Calculated properties

marcasite FeTe2 (space group Pnnm, no. 58) | rSCAN | computed band gap 0.37 eV [experimental value: band gap 0.35 eV (electrical transport)]
hexagonal LiO (space group P63/mmc) | DFT (PBEsol) | computed band gap 1.96 eV [experimental value: optical gap 3.0 eV (powder, 295 K, UV/Vis diffuse reflectance)]
FeCo, (010) thin film, film thickness ~8 Å, {110}-oriented with respect to the parent cubic axes, Mn in place of the outermost Fe | DFT (PBEsol) | computed band gap 0.00 eV
VTlO3 (0 1 0) surface (space group Pbcm, no. 57), 16.4 Å slab | r²SCANh | computed band gap 3.67 eV
Ga6P3Sb2As (1 0 0) surface (space group C2, no. 5), 18.4 Å slab | HSE06@PBE | computed band gap 1.31 eV
SnBiSbTe4 (space group R3m), sheet, 1 layer | HSE03 | computed band gap 0.84 eV
In2PSb, (11-20) thin film, film thickness ~9 Å, {110}-oriented with respect to the parent cubic axes, Bi in place of the outermost Sb | DFT (PBE) | computed band gap 0.81 eV
B3Al2As5 (1 0 0) surface (space group C2, no. 5), 16.5 Å slab | HSE06@PBE | computed band gap 1.47 eV
MoW3S6Se2 (space group Cm, no. 8), 2D form, 2 layers thick | hybrid DFT (HSE06) | computed band gap 1.73 eV
MgHgTe2 (space group R3m), (11-20) surface, 6.9 Å film | HSE06@PBE | computed band gap 1.97 eV
ZrTiSi2 (space group Pmn21), (010) surface, 20.3 Å film | PW91 | computed band gap 0.00 eV
SbAs3N4, 2D form | hybrid DFT (HSE06) | computed band gap 2.59 eV